Computed values

crystal, space group, system, theory, remark, result, measured
C2Sn2TiZr3, "P3m1, #156", -, PBEsol, -, mean density of states in a window of roughly ±0.4 eV centred on EF 0.412 states/eV per atom, -
O3TiZn, "Cmc21, #36", "(010) surface plane, 13.7 Å thick", HISS, -, conduction band minimum below the vacuum level 2.98 eV, -
Co3Ge2Ru5Si6, "P4mm, #99", -, HSE06, doubtful, formation energy -0.53 eV/atom, -
CsSnBi, P63mc, "(10-10) surface, 4.0 Å film", HSE06, -, valence band maximum below the vacuum level 4.08 eV, -
RhCo, I41/amd, "(110) surface, 10.2 Å film", BLYP, doubtful: it includes the strain energy of another functional's geometry, surface energy 1.76 J/m², -
NbIr2Cu, I4/mmm, "(100) surface, 5.9 Å film", HSE06, doubtful: it includes the strain energy of another functional's geometry, surface energy 3.02 J/m², -
FePd2Pt2, "Cm, #8", -, r2SCAN, -, Poisson's ratio (Voigt–Reuss–Hill average) 0.359; isotropic aggregate VP 4.501 km/s; transverse elastic wave velocity in the polycrystal 2.113 km/s; ΘD (elastic) 289.2 K, -
Cl2Sn, "C2/m, #12", -, r2SCAN, -, calculated min. direct gap 2.688 eV, "Cl2Sn (Pnma): band gap = 3.9 eV (300 K, diffuse reflectance)"
AlGa5MgN2P5, "P1, #1", dopants on mutually distant sites, PBEsol, doubtful, pair interaction energy (negative = attractive) -1.184 eV, -
cotunnite HfO2, Pnma, "Mn substituting for Hf, 1 in 8", PBEsol, "doubtful: differences from other cells or methods may come from unequal k-meshes, smearings or other settings", maximum local spin moment 2.568 μ_B, -
GaMgN4PZn, "Pc, #7", -, LDA, doubtful: it includes the strain energy of another functional's geometry, formation energy -0.89 eV/atom, -
GeHf3O8, "I-42m, #121", "silicon-for-germanium substitution, sublattice concentration 1/4", r²SCAN0, -, calculated largest gap near EF 7.392 eV; calculated ε(lowest unoccupied) − ε(highest occupied) 7.392 eV, -
Mg9Si5, P63/m, "Al substituting for Mg (11-fold site), 1 in 18", MS-PBEl, -, mean density of states in a window of roughly ±0.4 eV centred on EF 0.149 states/eV per atom, -
AgPt2Ru3, "Cm, #8", "(010) surface plane, 6.8 Å thick", HSE06, -, mean density of states in a window of roughly ±0.2 eV centred on EF 0.750 states/eV per atom, -
CoGeSn, "F-43m, #216", "(110) surface plane, 18.7 Å thick", LDA, -, electron work function 4.80 eV, -
CdMgSe4Zn2, "P3m1, #156", "indium-for-zinc substitution (site 1 of 2), sublattice concentration 1/8", TASK, "doubtful: the moment doesn't fit the electron count, so bands are partly filled on this k-mesh", total magnetization of the cell 0.778 μ_B; maximum local spin moment 0.229 μ_B, -
Ba2IrO4, "I4/mmm, #139", "sulfur-for-oxygen substitution (next to 1 Ir), sublattice concentration 1/20", TM, -, mean density of states in a window of roughly ±0.4 eV centred on EF 0.500 states/eV per atom, -
InAl3Sb4, Cm, "(010) surface, 8.9 Å film", PBEsol, -, conduction band minimum below the vacuum level 4.14 eV, -
KS8V5, "C2/m, #12", "neutral sulfur-site vacancy (site 4 of 4), relative to the pure elements, supercell of 28 atoms", PBEsol, "doubtful: the cell, or its vacuum, may be too small for this result", defect formation enthalpy ΔHf 2.06 eV, -
Sc3Si2Zn4, "P-62m, #189", "(10-10) surface plane, 5.6 Å thick", r²SCAN+D3(BJ)-ATM, -, surface energy 1.86 J/m², -
Cu2Ga2MgSc, "P-3m1, #164", "(11-20) surface plane, 10.6 Å thick", r2SCAN, -, mean density of states in a window of roughly ±0.2 eV centred on EF 0.470 states/eV per atom, -
YTl2BiS4, P2/m, "Pb substituting for Bi, 1 in 4", TASK, -, calculated largest gap near EF 1.989 eV; calculated ε(lowest unoccupied) − ε(highest occupied) 0.000 eV, -
HgAl2S4, I-4, "neutral Hg-on-S antisite, 35-atom cell", LDA, -, calculated largest gap near EF 1.804 eV; calculated ε(lowest unoccupied) − ε(highest occupied) 0.031 eV, -
MgY3Ir3Zn2, Amm2, "(010) surface, 6.1 Å film", SG4, doubtful: it includes the strain energy of another functional's geometry, surface energy 1.64 J/m², -